Computed values

When stannite-type ZnCu2GeSe4 (uniaxially strained by -3.6% along [100]) is calculated with HSE, the calculated electronic band gap is 0.84 eV. Experiment gives unstrained ZnCu2GeSe4 (I-4) a band gap of 1.38 eV (powder, diffuse reflectance).

We ran rVV10 on Ti3S5Se in Cm (in the unit cell of Ge3S5Se) and found that its calculated electronic band gap is 0.00 eV.